DFT results

1. CdSn3Cu2O6 [P4mm], -1.5% biaxial strain in the (001) plane: PBE+D3(BJ) a 3.827 Å, cell length c 11.97 Å, mass density 6.554 g cm⁻³, average nearest-neighbor distance 2.090 Å, minimum distance from Sn to its nearest neighbors 2.209 Å, distance from tin to the furthest atom in its first coordination sphere 2.287 Å
2. delafossite CuTaN₂ [R-3m, no. 166], -0.8% (10-10) biaxial strain: PET-OMAD-S (machine-learned potential) mean atomic volume 12.0 Å3/atom [observed: unstrained CuTaN2 (R-3m): volume 12.38 Å³/atom (293 K, diffraction)]
3. In4PAsSb2 [P3m1]: PBEsol a 4.415 Å, cell length c 14.51 Å, mass density 5.481 g cm⁻³, average nearest-neighbor distance 2.672 Å
4. Sr₂ZrRuO₆ [Amm2, no. 38], pressure: 2 GPa: WC (remark: doubtful) magnetic moment per atom 0.13 μB per atom
5. ordered Sn₀.₁Si₀.₄Ge₀.₅ [Cm, no. 8], +3.6% (010) biaxial strain: PBE calculated bandgap 0.00 eV
6. Ta₆Co₈Zn₁₅ [Fm-3m, no. 225]: PBE largest local magnetic moment (spin contribution) 0.000 μ_B
7. rutile GeO₂: PBE+D3(BJ) total-energy difference E − E_Ima2 -131.0 meV/atom
8. ordered Ge₀.₂₅Si₀.₇₅ [P3m1, no. 156]: PBEsol0 calculated bandgap 1.51 eV
9. Ge₂CO₂ [I-4m2, no. 119], +1% (001) biaxial strain: PBE+D3(BJ) (remark: without LO-TO splitting) highest optical phonon frequency at Γ 760 cm-1
10. MoPdGe [P4/nmm, no. 129]: PW91 density of states within about 0.2 eV of the Fermi energy 0.664 states/eV per atom
11. ordered Mg₀.₅Hg₀.₅S [P-4m2, no. 115]: WC mean atomic volume 24.4 Å3/atom
12. CoNiSi₄ [P4/mmm, no. 123], pressure: 6 GPa: LDA (remark: without LO-TO splitting) highest optical phonon frequency at Γ 464 cm-1
13. TiGeSi₂O₈ [P3m1, no. 156], pressure: 10 GPa: r2SCAN mean atomic volume 18.2 Å3/atom
14. InAl₃N₃As [P3m1, no. 156], under biaxial strain of +3% in the (0001) plane, other dimensions fixed: PET-MAD-S 1.6 (machine-learned potential) energy relative to the unstrained structure 22.47 meV/atom, average of the two in-plane principal stresses (tension taken as positive) 7.933 GPa
15. Al₆P₅As [P3m1, no. 156], +1% (0001) biaxial strain: GFN1-xTB (tight binding) energy relative to the unstrained structure 1.870 meV/atom, average of the two in-plane principal stresses (tension taken as positive) 1.347 GPa
16. ordered AlSe₀.₅S₀.₅, isolated sheet: r2SCAN E_vac − E_CBM 3.87 eV
17. Ga₃NAs₂ [P3m1, no. 156]: LDA mass density 5.656 g cm⁻³, average nearest-neighbor distance 2.183 Å, a 3.710 Å, cell length c 9.186 Å, N-site bond length averaged over the 4 nearest neighbours 2.130 Å
18. BaHI [P4/nmm], +1.12% shear strain between [100] and [001]: LDA average nearest-neighbor distance 2.893 Å, minimum distance from H to its nearest neighbors 2.640 Å, distance from hydrogen to the furthest atom in its first coordination sphere 2.650 Å
19. MgAlSe₂I [P2/m, no. 10], shear strain of +1.8% between the [001] and [010] directions: PBE0@PBE (remark: doubtful: the k-points may have missed a band edge, or a crossing of bands) calculated bandgap 2.62 eV
20. TiTaO₄ [P-4m2, no. 115], pressure: 4 GPa: r2SCAN density of states within about 0.2 eV of the Fermi energy 0.413 states/eV per atom, spin polarization near EF 79.19 %, largest local magnetic moment (spin contribution) 0.613 μ_B
21. Hf₂ZrS₅Se, isolated sheet: PBEsol E_vac − E_CBM 5.22 eV
22. V₂O₂Te [I4₁md, no. 109], pressure: 5 GPa: SCAN magnetic moment per atom 0.59 μB per atom
23. VWCAs [R3m, no. 160]: PBE mass density 10.34 g cm⁻³, average nearest-neighbor distance 2.230 Å, a 3.127 Å, cell length c 18.30 Å, As-site bond length averaged over the 6 nearest neighbours 2.686 Å
24. Cd₂PCl [R3m, no. 160]: PBE+D3(BJ) bulk modulus K 33 GPa